DFT results

According to MACE-MPA-0 (machine-learned potential), orthorhombic Y2ReRu2 intermetallic (space group Immm, #71) has a volume of 20.7 Å³ per atom.
At the r²SCAN level, BaAu2P2 (space group I4/mmm) shows a volume of 21.3 Å³ per atom.
At the SevenNet-0 (machine-learned potential) level, tetragonal barium tungsten copper oxide Ba2WCuO6 (space group I4/mmm, #139) (-1% isotropic strain within the (001) plane) shows a volume of 14.0 Å³ per atom. Measurements on unstrained Ba2WCuO6 (I4/m) find a volume of 13.37 Å³/atom (diffraction).
At the r²SCAN level, monoclinic TiLi2Na2S2O2 (space group C2/m, #12) (pressure: 4 GPa) shows a volume of 13.0 Å³ per atom.
At the GGA-PBEsol level, rhombohedral Mg2Ir3Ga intermetallic (space group R-3m, #166) shows a volume of 16.0 Å³ per atom.
At the PET-MAD-S 1.6+D3(BJ) (machine-learned potential) level, cubic Y4P3Bi (space group Pm-3m, #221) (pressure: 1 GPa) shows a volume of 24.5 Å³ per atom.
At the PET-MAD-S 1.6 (machine-learned potential) level, TiCdMg2 (space group P4/mmm) shows a volume of 19.8 Å³ per atom.
According to EAM (force field), orthorhombic Ti6MoCu intermetallic (space group Pmmm, #47) (remark: doubtful: it relaxed to a cell whose proportions differ from the given one's by over 8%) has a volume of 16.7 Å³ per atom.
According to r²SCAN, monoclinic manganese aluminum boride MnAlB (space group C2/m, #12) (+3.6% isotropic strain within the (001) plane) has a volume of 10.7 Å³ per atom.
At the PET-OMAD-S (machine-learned potential) level, tetragonal Nb4Al3 intermetallic (space group I4/mmm, #139) shows a volume of 17.1 Å³ per atom.
According to OFR2, ZrCo2 (space group Fd-3m) has a volume of 13.1 Å³ per atom. When it is measured, the volume is 13.89 Å³/atom (diffraction).
At the r²SCAN+D3(BJ) level, Ga3TeSe2 (space group C2/m) shows a volume of 26.8 Å³ per atom.
According to DFT-LDA, cubic lithium zirconium rhodium silicide LiZrRhSi (space group F-43m, #216) has a volume of 14.1 Å³ per atom.
According to r²SCAN, orthorhombic magnesium platinum boride Mg2Pt4B (space group Cmmm, #65) (pressure: 9 GPa) has a volume of 14.2 Å³ per atom.
At the GGA-PBEsol level, orthorhombic PtCuAl2 intermetallic (space group Cmme, #67) shows a volume of 13.7 Å³ per atom.
At the PET-OMAD-S (machine-learned potential) level, orthorhombic vanadium molybdenum oxide V2MoO8 (space group Cmm2, #35) shows a volume of 13.0 Å³ per atom. When it is measured, the volume is 13.18 Å³/atom (diffraction).